Within r2SCAN, KZn(SO4)Cl (P2_1, monoclinic) is found to have a maximum phonon frequency ω_max at the Gamma point (no NAC) of 1248 1/cm, a strongest IR peak wavenumber of 1026 1/cm, a relative contribution of the strongest band to the total infrared intensity of 26 %, a band strength A of the most intense infrared absorption of 915 km/mol per formula unit and a total IR intensity per unit volume of 24.79 km/mol per Å³.
ullmannite-type NiSbSe was studied in r²SCAN with spin-orbit coupling, where its r2SCAN average energy separation of spin-split bands at the Fermi level equals 15 meV.
KNO3 (potassium nitrate) (C2/m, monoclinic) was studied in r2SCAN, where its magnetic moment equals 0.00 μ_B/atom.
Within r2SCAN, Ba2PbZrO6 (R-3) is found to have a calculated VBM–CBM gap of 2.75 eV.
NaAgIn4Pb (P4/nmm, tetragonal) was studied in r²SCAN+rVV10, where its volume per atom equals 25.0 A^3/atom.
P2Te4O13 (P2_1/c, monoclinic) was studied in r²SCAN+D4, where its minimum optical phonon frequency at q = 0 equals 31 1/cm, its highest zone-centre vibrational frequency including the LO shift equals 1197 1/cm and its minimum eigenvalue of the static dielectric tensor equals 15.88.
Within r2SCAN, CaGa (Cmcm, orthorhombic) is found to have an α_sol (flat surface) of 41 %, a −Re(ε)/Im(ε) at a wavelength of 555 nm of 0.36, a reflectivity at 555 nm of 54 %, a luminous transmittance in daylight (10 nm film) of 33 %, a reflectance difference between polarizations at 555 nm of 7 points and a ratio of the second-largest to the largest principal plasma energy of 0.46.
Within r2SCAN, RaAcPt2 (P2_1/m, monoclinic) is found to have a ΔEf of -1.00 eV atom⁻¹.
ZnBN (P-6m2, hexagonal) was studied in r²SCAN+rVV10, for the best-conducting or the mean polarisation, where its threshold energy for interband transitions to give ε″ = 1 (most conductive or averaged polarisation) equals 2.27 eV and its lowest plasmon energy for the most conductive or the average polarisation equals 1.83 eV.
PbTiO3 (PTO) (Cmcm, orthorhombic) was studied in HSE06, of the electrons alone, at long wavelengths, where its Δn equals 0.182 and its optical index n equals 2.140. When PbTiO3 (P4mm) is measured, the refractive index is 2.668 (ceramic, at 633 nm, 300 K, ellipsometry).
Within r2SCAN, Na2Nb4O11 (Cmm2, orthorhombic) is found to have a volume per atom of 13.0 A^3/atom. As measured, Na2Nb4O11 (C2/c) has a volume of 12.01 Å³/atom (diffraction).
Within r2SCAN, Os2Pt (R-3m) is found to have a density ρ of 22.08 g cm⁻³, an energy above the lowest-energy combination of other phases of 31 meV/atom, an atomisation energy per atom of 7.28 eV atom⁻¹ and a D(EF) of 0.89 per eV per atom.
NaSrHfSbO6 (F-43m, cubic) was studied in r²SCAN with independent particles and HSE06's gap, where its electronic contribution to the relative permittivity at the independent-particle level equals 3.49, its Abbe value equals 46.6, its difference in optical absorption threshold between polarizations equals 0.00 eV and its absorption coefficient at 589 nm equals 0.00 per μm.
Within r2SCAN, LiBaScF6 (F-43m, cubic) is found to have a volume per atom of 14.6 A^3/atom.
NaGa2AlF6 (Fm-3m) was studied in r²SCAN, of the electrons alone, at long wavelengths, where its optical index n equals 1.730 and its Δn equals 0.000.
Within PBEsol with the coupling to phonons, Ti6C2O (P-31m) is found to have a linear specific heat coefficient of 32.70 mJ/(mol K²).
Within r²SCAN+D4, 1T-zirconium disulfide (P-3m1, trigonal) is found to have an electron band mass of 0.74 m_0.
Within r²SCAN, from the optical spectrum, BaSrCu2Si2 (P-3m1, trigonal) (wavelength: 633, thickness: 10) is found to have a free-carrier plasma frequency ωp of 4.62 eV.
Within PBE, HgF2 (mercuric fluoride) (P4_2/mnm, tetragonal) is found to have a volume per atom of 18.4 A^3/atom. In the lab, HgF2 (Fm-3m) shows a volume of 14.17 Å³/atom (diffraction).
hexagonal HgO (P3121) was studied in the Bethe-Salpeter equation (on r²SCAN's bands), where its BSE binding energy of the lowest singlet exciton equals 0.281 eV and its exciton singlet–triplet splitting equals 94.0 meV.
Bi2OS2 (P4/nmm, tetragonal) was studied in an optimally tuned hybrid (PBE-based), where its tuned short-range exact-exchange admixture equals 22.8 % and its quadratic spread of the Wannier function used to tune the functional equals 2.79 Å².
Within derived from perturbation theory for the dielectric response (r²SCAN), LuSI (Pmmn, orthorhombic) is found to have a nγ − nβ of 0.097.
zinc-blende CoO (F-43m) was studied in r2SCAN, where its density ρ equals 5.46 g cm⁻³, its energy above the lowest-energy combination of other phases equals 75 meV/atom and its atomisation energy per atom equals 4.90 eV atom⁻¹. Experimentally, CoO (Fm-3m) has a cohesive energy of 911.8 kJ/mol (standard enthalpy of atomisation at 298 K). Experimentally, CoO (halite, Fm-3m) has a density of 6.45 g/cm³ (calculated from molar volume).
CdSb8As (R-3m, rhombohedral) was studied in r²SCAN+rVV10, for the best-conducting or the mean polarisation, where its lowest plasmon energy for the most conductive or the average polarisation equals 16.55 eV.